DFT results

Fe5SiB2 (I4/mcm) by r2SCAN+DMFT at 600 K with a fixed double counting -> T_vis of a 10 nm metal film from DMFT 27 %, Eg from paramagnetic DMFT optics 0.0 eV, ratio of DMFT to DFT optical spectral weight up to 0.5 eV 102 %, DMFT absorption coefficient at 5000 nm 27.4 per μm, reflectance at a wavelength of 5000 nm from dynamical mean-field theory 83 %, DMFT solar absorptance of a flat surface 42.8 % [experiment: band gap = 0 eV (metallic, no gap)]
TiMo3Mn2B4 (Amm2) by r2SCAN+DMFT at 600 K with a fixed double counting -> T_vis of a 10 nm metal film from DMFT 17 %, Eg from paramagnetic DMFT optics 0.0 eV, ratio of DMFT to DFT optical spectral weight up to 0.5 eV 84 %, DMFT absorption coefficient at 5000 nm 35.2 per μm, reflectance at a wavelength of 5000 nm from dynamical mean-field theory 88 %, DMFT solar absorptance of a flat surface 39.4 %
Mn3Sn2 (Pnma) by r2SCAN+DMFT at 600 K with a fixed double counting -> T_vis of a 10 nm metal film from DMFT 22 %, Eg from paramagnetic DMFT optics 0.0 eV, ratio of DMFT to DFT optical spectral weight up to 0.5 eV 72 %, DMFT absorption coefficient at 5000 nm 19.7 per μm, reflectance at a wavelength of 5000 nm from dynamical mean-field theory 78 %, DMFT solar absorptance of a flat surface 44.6 %
full-Heusler Co2FeSi by r2SCAN+DMFT at 600 K with a fixed double counting -> T_vis of a 10 nm metal film from DMFT 25 %, Eg from paramagnetic DMFT optics 0.0 eV, ratio of DMFT to DFT optical spectral weight up to 0.5 eV 57 %, DMFT absorption coefficient at 5000 nm 23.2 per μm, reflectance at a wavelength of 5000 nm from dynamical mean-field theory 81 %, DMFT solar absorptance of a flat surface 41 %
NbMnCo4 (F-43m) by r2SCAN+DMFT at 600 K with a fixed double counting -> T_vis of a 10 nm metal film from DMFT 15 %, Eg from paramagnetic DMFT optics 0.0 eV, ratio of DMFT to DFT optical spectral weight up to 0.5 eV 68 %, DMFT absorption coefficient at 5000 nm 28.9 per μm, reflectance at a wavelength of 5000 nm from dynamical mean-field theory 84 %, DMFT solar absorptance of a flat surface 32.8 %
Y6MnBi2 (P-62m) by r2SCAN+DMFT at 600 K with a fixed double counting -> T_vis of a 10 nm metal film from DMFT 39 %, Eg from paramagnetic DMFT optics 0.0 eV, ratio of DMFT to DFT optical spectral weight up to 0.5 eV 106 %, DMFT absorption coefficient at 5000 nm 16.2 per μm, reflectance at a wavelength of 5000 nm from dynamical mean-field theory 73 %, DMFT solar absorptance of a flat surface 52.1 %
MnCo3Si4 (R3) by r2SCAN+DMFT at 600 K with a fixed double counting -> T_vis of a 10 nm metal film from DMFT 28 %, Eg from paramagnetic DMFT optics 0.0 eV, ratio of DMFT to DFT optical spectral weight up to 0.5 eV 89 %, DMFT absorption coefficient at 5000 nm 18.8 per μm, reflectance at a wavelength of 5000 nm from dynamical mean-field theory 74 %, DMFT solar absorptance of a flat surface 54.3 %
Mn2Co3Al (Cmmm) by r2SCAN+DMFT at 600 K with a fixed double counting -> T_vis of a 10 nm metal film from DMFT 19 %, Eg from paramagnetic DMFT optics 0.0 eV, ratio of DMFT to DFT optical spectral weight up to 0.5 eV 47 %, DMFT absorption coefficient at 5000 nm 23.2 per μm, reflectance at a wavelength of 5000 nm from dynamical mean-field theory 81 %, DMFT solar absorptance of a flat surface 36.6 %
Lu6Mn23 (Fm-3m) by r2SCAN+DMFT at 600 K with a fixed double counting -> T_vis of a 10 nm metal film from DMFT 23 %, Eg from paramagnetic DMFT optics 0.0 eV, ratio of DMFT to DFT optical spectral weight up to 0.5 eV 100 %, DMFT absorption coefficient at 5000 nm 24.0 per μm, reflectance at a wavelength of 5000 nm from dynamical mean-field theory 81 %, DMFT solar absorptance of a flat surface 36.9 %
Nd2Co5B4 (Fmmm) by r2SCAN+DMFT at 600 K with a fixed double counting (remark: 4f levels left out) -> T_vis of a 10 nm metal film from DMFT 27 %, Eg from paramagnetic DMFT optics 0.0 eV, ratio of DMFT to DFT optical spectral weight up to 0.5 eV 101 %, DMFT absorption coefficient at 5000 nm 21.0 per μm, reflectance at a wavelength of 5000 nm from dynamical mean-field theory 78 %, DMFT solar absorptance of a flat surface 43.9 %
Fe3CoAl4 (P4/mmm) by r2SCAN+DMFT at 600 K with a fixed double counting -> T_vis of a 10 nm metal film from DMFT 33 %, Eg from paramagnetic DMFT optics 0.0 eV, ratio of DMFT to DFT optical spectral weight up to 0.5 eV 58 %, DMFT absorption coefficient at 5000 nm 29.5 per μm, reflectance at a wavelength of 5000 nm from dynamical mean-field theory 85 %, DMFT solar absorptance of a flat surface 47.1 %
L21 Co2FeAl by r2SCAN+DMFT at 600 K with a fixed double counting -> T_vis of a 10 nm metal film from DMFT 23 %, Eg from paramagnetic DMFT optics 0.0 eV, ratio of DMFT to DFT optical spectral weight up to 0.5 eV 54 %, DMFT absorption coefficient at 5000 nm 19.4 per μm, reflectance at a wavelength of 5000 nm from dynamical mean-field theory 77 %, DMFT solar absorptance of a flat surface 37.2 %
L12 MnNi3 by r2SCAN+DMFT at 600 K with a fixed double counting -> T_vis of a 10 nm metal film from DMFT 22 %, Eg from paramagnetic DMFT optics 0.0 eV, ratio of DMFT to DFT optical spectral weight up to 0.5 eV 59 %, DMFT absorption coefficient at 5000 nm 35.9 per μm, reflectance at a wavelength of 5000 nm from dynamical mean-field theory 88 %, DMFT solar absorptance of a flat surface 31.3 % [experiment: band gap = 0 eV (ordered fcc, metallic, no gap)]
Zr2Fe3Ir (R-3m) by r2SCAN+DMFT at 600 K with a fixed double counting -> T_vis of a 10 nm metal film from DMFT 16 %, Eg from paramagnetic DMFT optics 0.0 eV, ratio of DMFT to DFT optical spectral weight up to 0.5 eV 96 %, DMFT absorption coefficient at 5000 nm 28.1 per μm, reflectance at a wavelength of 5000 nm from dynamical mean-field theory 84 %, DMFT solar absorptance of a flat surface 33.8 %
Hf2NbMn8Al (P3m1) by r2SCAN+DMFT at 600 K with a fixed double counting -> T_vis of a 10 nm metal film from DMFT 16 %, Eg from paramagnetic DMFT optics 0.0 eV, ratio of DMFT to DFT optical spectral weight up to 0.5 eV 87 %, DMFT absorption coefficient at 5000 nm 28.2 per μm, reflectance at a wavelength of 5000 nm from dynamical mean-field theory 84 %, DMFT solar absorptance of a flat surface 35.2 %
BaCoTeO6 (P312) by PBEsol+DMFT at 600 K with no U on the anions (remark: as a metal, which may be false) -> T_vis of a 10 nm metal film from DMFT 73 %, ratio of DMFT to DFT optical spectral weight up to 0.5 eV 19 %, fraction of incident solar energy absorbed by the flat metal surface in DMFT 80 %, DMFT absorption coefficient at 633 nm 11.2 per μm, reflectance at a wavelength of 633 nm from dynamical mean-field theory 19 %, paramagnetic band gap in the DMFT optical calculation 0.0 eV
Tb3Mn2Co7 (R-3m) by r2SCAN+DMFT at 600 K with a fixed double counting (remark: 4f levels left out) -> T_vis of a 10 nm metal film from DMFT 21 %, Eg from paramagnetic DMFT optics 0.0 eV, ratio of DMFT to DFT optical spectral weight up to 0.5 eV 94 %, DMFT absorption coefficient at 5000 nm 27.2 per μm, reflectance at a wavelength of 5000 nm from dynamical mean-field theory 83 %, DMFT solar absorptance of a flat surface 35.8 %
Co3In2O8 (C2/m) by PBEsol+DMFT at 600 K with no U on the anions -> T_vis of a 10 nm metal film from DMFT 57 %, ratio of DMFT to DFT optical spectral weight up to 0.5 eV 76 %, DMFT solar absorptance of a flat surface 72.7 %, DMFT absorption coefficient at 5000 nm 8.6 per μm, reflectance at a wavelength of 5000 nm from dynamical mean-field theory 54 %, Eg from paramagnetic DMFT optics 0.0 eV
B2 CoGa by r2SCAN+DMFT at 600 K with a fixed double counting -> T_vis of a 10 nm metal film from DMFT 39 %, Eg from paramagnetic DMFT optics 0.0 eV, ratio of DMFT to DFT optical spectral weight up to 0.5 eV 84 %, DMFT absorption coefficient at 5000 nm 32.6 per μm, reflectance at a wavelength of 5000 nm from dynamical mean-field theory 91 %, DMFT solar absorptance of a flat surface 48.6 %
Nb2Mn3Al (P6_3/mmc) by r2SCAN+DMFT at 600 K with a fixed double counting -> T_vis of a 10 nm metal film from DMFT 16 %, Eg from paramagnetic DMFT optics 0.0 eV, ratio of DMFT to DFT optical spectral weight up to 0.5 eV 83 %, DMFT absorption coefficient at 5000 nm 27.8 per μm, reflectance at a wavelength of 5000 nm from dynamical mean-field theory 84 %, DMFT solar absorptance of a flat surface 35.2 %
GdMnSi (P4/nmm) by r2SCAN+DMFT at 600 K with a fixed double counting -> T_vis of a 10 nm metal film from DMFT 32 %, Eg from paramagnetic DMFT optics 0.0 eV, ratio of DMFT to DFT optical spectral weight up to 0.5 eV 65 %, DMFT absorption coefficient at 5000 nm 22.2 per μm, reflectance at a wavelength of 5000 nm from dynamical mean-field theory 80 %, DMFT solar absorptance of a flat surface 48.8 %
L21 Fe2TiGa by r2SCAN+DMFT at 600 K with a fixed double counting -> T_vis of a 10 nm metal film from DMFT 16 %, Eg from paramagnetic DMFT optics 0.0 eV, ratio of DMFT to DFT optical spectral weight up to 0.5 eV 76 %, DMFT absorption coefficient at 5000 nm 22.4 per μm, reflectance at a wavelength of 5000 nm from dynamical mean-field theory 84 %, DMFT solar absorptance of a flat surface 41.5 %